Ti2Co4Ga3 (P-3m1)
functional: r²SCAN
magnetisation: 0.49 T
spin polarisation at Fermi level: 31 %

ScVRh$_2$Sb$_2$ (Pmn2$_1$, orthorhombic)
functional: r²SCAN
bulk over shear modulus: 2.45
longitudinal sound speed: 5.28 km/s
transverse sound speed: 2.71 km/s
mean sound speed: 3.04 km/s
Debye temperature: 337 K
minimum lattice thermal conductivity: 0.83 W/(m K)

Au$_3$Zn$_5$ (C2/m, monoclinic)
functional: r²SCAN
states at the Fermi level per eV per atom of its element (Au 5d): 0.030
states at the Fermi level per eV per atom of its element (Zn 3d): 0.003

Cu2Sn (P4/nmm)
functional: r²SCAN
formation energy: 0.04 eV/atom

AuU(PO$_4$)$_2$ (C2/m, monoclinic)
functional: r2SCAN+U
magnetic moment: 0.00 μB/atom

PtInTe$_4$ (C2/m, monoclinic)
functional: r2SCAN+rVV10
elastic constant (C44): 36.0 GPa
elastic constant (C55): 26.1 GPa
elastic constant (C66): 12.7 GPa
elastic constant (C15): -19.5 GPa
elastic constant (C25): 4.6 GPa
elastic constant (C35): -16.1 GPa

Cu$_6$AuSi$_2$ (C2/m, monoclinic)
functional: r²SCAN
states at Fermi level with spin-orbit coupling: 0.25 per eV per atom

Mg$_4$NiAg$_3$ (P4/mmm, tetragonal)
functional: r²SCAN
mean Bader basin volume (Mg): 6.1 Å³
mean Bader basin volume (Ni): 25.1 Å³
mean Bader basin volume (Ag): 28.7 Å³

Fe$_7$Ge$_4$ (P-6m2, hexagonal)
functional: r²SCAN
nearest neighbours (Fe–Ge): 2.36 Å
nearest neighbours (Fe–Fe): 2.48 Å

MnV$_4$O$_{12}$ (P1, triclinic)
functional: HSE06
theoretical band gap: 2.99 eV

La$_2$RhPd$_3$Sb$_4$ (P-4m2, tetragonal)
functional: r²SCAN
states at the Fermi level per eV per atom of its element (La 5d): 0.51
states at the Fermi level per eV per atom of its element (La 4f): 0.084
states at the Fermi level per eV per atom of its element (Rh 4d): 0.78
states at the Fermi level per eV per atom of its element (Pd 4d): 0.19
states at the Fermi level per eV per atom of its element (Sb 5s): 0.038
states at the Fermi level per eV per atom of its element (Sb 5p): 0.29

NaLiPbCl4 (Imma)
functional: r2SCAN+rVV10
field gradient Vzz (Na): 0.41 ×10²¹ V/m²
field gradient's asymmetry (Na): 0.13
quadrupole coupling size (Na): 1.04 MHz
highest NQR line (Na): 0.522 MHz
field gradient Vzz (Li): -0.053 ×10²¹ V/m²
field gradient's asymmetry (Li): 0.71

MnRhPd14 (Amm2)
functional: r²SCAN
volume: 14.9 Å³/atom

La$_4$SnPS$_2$ (P2/m, monoclinic)
functional: r2SCAN+rVV10
plasma frequency: 3.05 eV
rms Fermi velocity: 5.52 ×10⁵ m/s
resistivity times mean free path: 29.7 ×10⁻¹⁶ Ω m²
lowest plasma frequency: 3.00 eV
highest plasma frequency: 3.14 eV
resistivity times mean free path along best axis: 29.1 ×10⁻¹⁶ Ω m²

Ne (Fm-3m, cubic)
functional: HSE06
theoretical least direct gap: 14.92 eV
theoretical band gap with spin-orbit coupling: 14.88 eV
experiment: Ne (Fm-3m): band gap 21.58 eV (at an unstated temperature, by optical transmission, on a film)

Sr$_3$AuIn$_3$Ge$_2$ (P-62m, hexagonal)
functional: r²SCAN
resistivity times mean free path along worst axis: 48.3 ×10⁻¹⁶ Ω m²